DFT results

At the AFQMC on the volume (with the RPA's size correction and r2SCAN's curve) level, K2NiF4-type Ca2GeO4 in I4/mmm shows a bulk modulus K calculated with AFQMC of 157 GPa and a V$_{AFQMC}$ of 11.69 Å³ per atom. As measured, Ca2GeO4 (Pnma) has a volume of 14.46 Å³/atom (295 K, diffraction).